Computed values

## La6N4SeS [No. 12]
HISS results
computed band gap: 0.00 eV

## ZrTiGe2O8 [No. 71]
B1WC results
computed minimum direct band gap: 2.842 eV

## Al2Ni3As [No. 166]
hybrid DFT (HSE06) results
computed band gap: 0.00 eV

## TiCr5 [No. 12]
BLYP results
volume per atom: 12.6 Å^3/atom

## La4O [No. 221], -2.4% biaxial strain parallel to (110), zero out-of-plane strain
hybrid DFT (HSE06) results
density of electronic states g(E) within roughly 0.2 eV on either side of the Fermi level: 0.935 states/eV per atom
energy relative to the unstrained structure: 11.96 meV per atom
average in-plane normal stress (+ tensile, − compressive): -2.925 GPa

## PbGe7 [No. 121]
DFT (PBEsol) results
density of electronic states g(E) within roughly 0.2 eV on either side of the Fermi level: 0.051 states/eV per atom
Voigt–Reuss–Hill shear modulus: 37.27 GPa
VRH Young's modulus: 92.27 GPa
second-order elastic constant C11: 95.00 GPa
second-order elastic constant C12: 40.47 GPa
second-order elastic constant C13: 40.72 GPa

## SnPb3CGe3 [No. 156]
DFT (r2SCAN) results
a-axis lattice constant: 4.238 Å
unit cell dimension c: 14.16 Å
crystal density: 7.312 g/cc
average nearest-neighbour interatomic distance: 2.562 Å

## CaMgAgY [No. 216]
PET-OMat-S (machine-learned potential) results
incompressibility: 39 GPa

## Rh3Ru [Pm-3m]
DFT (r2SCAN) results
volume per atom: 13.7 Å^3/atom

## TiIrCu2 [No. 123]
DFT (PBEsol) results
heat of formation: -0.30 eV per atom

## Li2O [Fm-3m], +1.6% biaxial strain in the (110) plane
r2SCANh results
computed band gap: 6.48 eV
expt.: unstrained Li2O (Fm-3m): band gap = 8.0 eV (single crystal)

## gallium(III) oxide [No. 160]
DFT (r2SCAN) results
crystal density: 6.065 g/cc
average nearest-neighbour interatomic distance: 1.945 Å
a-axis lattice constant: 3.151 Å
unit cell dimension c: 17.90 Å
mean distance between the Ga site and its first-shell neighbors: 1.987 Å
expt.: Ga2O3 (alpha, R-3c): density = 6.44 g/cm³

## Hf2CuSn [No. 123]
HSE12s results
incompressibility: 114 GPa

## BaEu4Mg [No. 123]
PET-OMat-S (machine-learned potential) results
remark: without LO-TO splitting
maximum zone-center phonon frequency (no LO-TO splitting): 172 1/cm

## TiTa2W [No. 123], fixed TiTa2Cr cell
SevenNet-l3i5 (machine-learned potential) results
remark: without LO-TO splitting
maximum zone-center phonon frequency (no LO-TO splitting): 276 1/cm

## Al4PAs2Sb [No. 160], under uniaxial strain of +3% in the [0001] direction, other dimensions fixed
DFT (LDA) results
energy relative to the unstrained structure: 9.122 meV per atom
uniaxial normal stress (compression negative): 4.083 GPa

## VRu [No. 123]
DFT (LDA) results
remark: without LO-TO splitting
maximum zone-center phonon frequency (no LO-TO splitting): 75 1/cm

## HfRuI4Br2 [No. 12]
rVV10 results
heat of formation: -1.03 eV per atom

## BaRhSnGe2 [No. 107]
MACE-MPA-0 (machine-learned potential) results
incompressibility: 71 GPa

## orthorhombic ruthenium diboride, (100) biaxial strain, ε = -0.5%
hybrid DFT (HSE06) results
remark: without LO-TO splitting
maximum zone-center phonon frequency (no LO-TO splitting): 858 1/cm

## K2SrO2 [No. 164]
SevenNet-l3i5 (machine-learned potential) results
remark: doubtful: it relaxed to a cell whose proportions differ from the given one's by over 8%
second-order elastic constant C11: 58.63 GPa
second-order elastic constant C12: 18.42 GPa
second-order elastic constant C13: 0.01 GPa
second-order elastic constant C33: 0.01 GPa
second-order elastic constant C44: 0.00 GPa

## TaVTi4Ga2 [No. 139], (001) biaxial strain, ε = +2%
DFT (r2SCAN) results
volume per atom: 16.2 Å^3/atom

## Hf2ZrTiN4 [P3m1]
PET-OMAD-S (machine-learned potential) results
Voigt–Reuss–Hill shear modulus: 145.3 GPa
VRH Young's modulus: 364.6 GPa
second-order elastic constant C11: 455.7 GPa
second-order elastic constant C12: 157.9 GPa
second-order elastic constant C13: 126.8 GPa
second-order elastic constant C33: 497.5 GPa

## wurtzite zinc oxide [No. 186], uniaxial strain ε = -1% along [1-100]
HISS results
volume per atom: 11.7 Å^3/atom
expt.: unstrained ZnO (P63mc): volume = 11.90 Å³/atom (293 K, diffraction)

## Ir3Ni2 [No. 12]
DFT (r2SCAN) results
volume per atom: 12.8 Å^3/atom

## Cu2AlBSe4 [No. 82], uniaxial strain ε = +3% along [001]
DFT (r2SCAN) results
volume per atom: 19.4 Å^3/atom

## MnFe2Co3 [No. 123], (110) biaxial strain, ε = -2.4%
DFT (PBEsol) results
net spin moment: 2.22 μ_B/atom

## Ba2Cu2Cd2S5 [C2/m], +2% uniaxial strain along [001]
PET-OMAD-S+D3(BJ) (machine-learned potential) results
volume per atom: 21.4 Å^3/atom

## Li2YScS4 [No. 10]
DFT (r2SCAN) results
heat of formation: -2.09 eV per atom

## V3P [No. 223]
SevenNet-0 (machine-learned potential) results
isotropic aggregate VP: 6.616 km/s
polycrystalline transverse sound velocity: 3.013 km/s
elastic Debye temperature θD: 435.5 K

## Ba2GeI6 [No. 166]
PET-OMAD-S+D3(BJ) (machine-learned potential) results
remark: without LO-TO splitting
maximum zone-center phonon frequency (no LO-TO splitting): 148 1/cm

## Ti5Mo [P4/mmm]
PET-OMat-S (machine-learned potential) results
volume per atom: 17.0 Å^3/atom